Computed values

ordered Zr₀.₅Ti₁.₅CoPb (space group Pm); GGA-PBEsol; power reflection coefficient at 589 nm 53.66 %; refractive index at 589 nm 3.661; refractive index at 193 nm 1.148; k (193 nm) 2.460
S₈Ta₂TiV (space group P2/m), constrained to the HfTa₂VS₈ lattice; rVV10; total magnetic moment per atom 0.15 Bohr magnetons per atom
TaCo2Al (space group Fm-3m), +2% biaxial strain in the (110) plane; GGA-PBEsol; near-Fermi-level density of states (DOS, window half-width ≈ 0.2 eV) 0.459 states/eV per atom; ⟨v_F⟩ 2.780 10⁵ m/s; degree of spin polarisation around E_F 14.09 %; largest local magnetic moment (spin contribution) 0.982 μB; E_MAE (easy axis > 0) -0.050 meV atom⁻¹; magnetocrystalline anisotropy energy per unit volume (positive values favor an easy axis) -0.610 MJ/m³; vs expt.: unstrained TaCo2Al (Fm-3m): ordered moment 0.75 μB (for Co)
Al₅As₂InNP₃ (space group Pm); HSE06; cell volume per atom 20.1 Å^3/atom
Cu₅SbSc (space group P4/mmm); r²SCAN; cell volume per atom 15.7 Å^3/atom
ordered Mg₀.₄Zn₀.₆S₀.₂Se₀.₈ (space group R3m); evGW@r2SCAN; theoretical E_g 3.30 eV
CoGa₅Zr (space group P4/mmm); MACE-MPA-0 (machine-learned potential); heat of formation -0.44 eV/atom
Pd₄W (space group I4/m); SevenNet-l3i5 (machine-learned potential); K_0 201 GPa
molybdenum diphosphide (MoP₂) (space group C2/m), -1.2% [001] uniaxial strain; HSE06; near-Fermi-level density of states (DOS, window half-width ≈ 0.2 eV) 0.136 states/eV per atom; strain energy 2.040 meV atom⁻¹; σ_uniaxial (tensile > 0) -3.952 GPa
AgCaLa (space group I4mm); SevenNet-l3i5 (machine-learned potential) (remark: without LO-TO splitting); highest phonon wavenumber at q = 0 (without LO–TO splitting) 141 cm⁻¹
NaAg2AlF6 (space group Fm-3m), at 3 GPa; GGA-PBEsol; orientationally averaged effective hole mass (harmonic average) 3.201 m_e
Br₄Cl₂CsLiTe (space group C2); LDA; theoretical minimum direct energy gap 2.683 eV
CrCsTe₂ (space group R3m); GGA-PBEsol; cell parameter a 4.126 Å; c-axis length 25.30 Å; D_calc 5.878 g/cc; mean nearest-neighbour (NN) spacing 2.985 Å; shortest Te–neighbor distance in the first coordination shell 2.750 Å; longest Te–X distance (X = first-shell neighbor) 2.757 Å
zinc-blende SiGe (space group F-43m), +1% uniaxial strain along [001]; HSE06; cell volume per atom 21.4 Å^3/atom
AgCa₂GaTe₄ (space group I4̄2m); AK13 (remark: doubtful); orientationally averaged effective hole mass (harmonic average) 1.708 m_e
ScAl2Ga2N5 (space group Imm2); GGA-PBEsol; D_calc 4.436 g/cc; mean nearest-neighbour (NN) spacing 1.938 Å; cell parameter a 3.195 Å; lattice parameter b 3.196 Å; c-axis length 22.61 Å; ⟨d⟩ from the Al site to its 4 NNs 1.909 Å
Cu₃FeS₄ (space group I4̄2m); GGA-PBEsol; cell volume per atom 16.8 Å^3/atom
Mo₄RuTi (space group C2/m); r²SCAN; cell volume per atom 15.4 Å^3/atom
MoPt₄Rh₃ (space group I4/mmm); PET-OMat-S (machine-learned potential) (remark: without LO-TO splitting); highest phonon wavenumber at q = 0 (without LO–TO splitting) 201 cm⁻¹
O₁₆SeSr₂TeV₄ (space group C2/m); GGA-PBEsol; cell volume per atom 15.1 Å^3/atom
CHfTi₂ (space group Cmmm); AM05; near-Fermi-level density of states (DOS, window half-width ≈ 0.2 eV) 0.791 states/eV per atom; ⟨v_F⟩ 2.850 10⁵ m/s
CoNiRu₂Si₄Sr₄ (space group P1); r²SCAN; near-Fermi-level density of states (DOS, window half-width ≈ 0.4 eV) 0.577 states/eV per atom
I₄InO₁₂Rb (space group C2), ε_biax = +0.5% in the (001) plane; GGA-PBEsol; strain energy -0.002 meV atom⁻¹; direction-averaged in-plane stress σ_ip (positive for tension) 0.247 GPa
BiInZr₆ (space group Pm3̄); r²SCAN; near-Fermi-level density of states (DOS, window half-width ≈ 0.2 eV) 1.280 states/eV per atom; isotropic shear modulus μ (Hill approximation) 37.31 GPa; isotropic Young's modulus in the Voigt–Reuss–Hill (VRH) scheme 99.74 GPa; elastic stiffness c11 186.0 GPa; elastic stiffness c12 59.68 GPa; elastic stiffness c44 25.84 GPa